Computed values

Crystal; Symmetry; Case; experimental value; Theory; Remark; Result
alpha-GaN; -; -; volume 11.52 Å³/atom (diffraction); LDA; -; cell volume per atom 11.5 A^3/atom
γ-Si3N4; Fd-3m; at 16 GPa; -; GGA-PBE; doubtful; hole conductivity effective mass (directional harmonic mean) 0.768 mₑ
TiMo; Cmmm, orthorhombic; -; -; AM05; -; lowest optical-branch frequency at the BZ center (negative for an imaginary mode) 177.4 cm⁻¹
Tl4C3; R-3m, rhombohedral; -; -; LDA; -; "electronic density of states near the Fermi level (within about 0.2 eV) 0.177 states/eV per atom; Hill-averaged shear modulus GH 33.82 GPa; Hill Young's modulus EH 89.59 GPa; C11 157.0 GPa; C12 85.02 GPa; C13 46.42 GPa"
Bi2Te3; -; sheet; -; SCAN; -; valence band maximum below the vacuum level 5.38 eV
ordered Ga0.2Al0.8Sb; Imm2, orthorhombic; -1% uniaxial strain parallel to [010]; Ga0.2Al0.8Sb (alloy, F-43m): band gap 1.49 eV (300 K, cast ingot, p-type 8.6e17 to 2.8e18 cm-3, optical); PBEsol+D3(BJ); -; calculated lowest direct bandgap 1.048 eV
SnHfO4; Cmmm, orthorhombic; -; -; GGA-PBE; -; calculated lowest direct bandgap 2.152 eV
LaFe2; Fd-3m, cubic; ferromagnetic; -; r²SCAN; -; net magnetic moment μ 1.30 μB per atom
cubic perovskite YAlO3; Pm-3m, cubic; -; -; GGA-PBEsol; -; "Hill-averaged shear modulus GH 147.4 GPa; Hill Young's modulus EH 360.0 GPa; C11 403.3 GPa; C12 121.5 GPa; C44 151.9 GPa"
geikielite (MgTiO3); R-3; -; band gap 3.7 eV (geikielite); r2SCAN+rVV10; -; calculated lowest direct bandgap 4.080 eV
delafossite LaCuO2; R-3m; +0.75% biaxial strain in the (0001) plane; -; HSE06+D3(BJ); -; calculated energy gap 3.89 eV
Mg3Cd4HgSe8; Pm; +2% biaxial strain in the (010) plane; -; LDA; -; "longest Se–neighbour distance in the first coordination sphere 2.639 Å; εzz (z normal to the (010) plane) -2.129 %"
MgBe4SSe4; Imm2, orthorhombic; -; -; PET-MAD-S 1.6 (machine-learned potential); without LO-TO splitting; maximum zone-center phonon frequency (no LO-TO splitting) 593 cm⁻¹
SrCaVO4; I4mm, tetragonal; strained +1.5% in shear between [110] and [001]; -; LDA; -; net magnetic moment μ 0.11 μB per atom
Cs2Sn2Cl3Br3; Pmm2; +1.2% biaxial strain in the (001) plane; -; GGA-PBEsol; -; electron band mass 0.16 mₑ
MnCoB; Fmmm, orthorhombic; -; -; GGA-PBE; -; net magnetic moment μ 0.75 μB per atom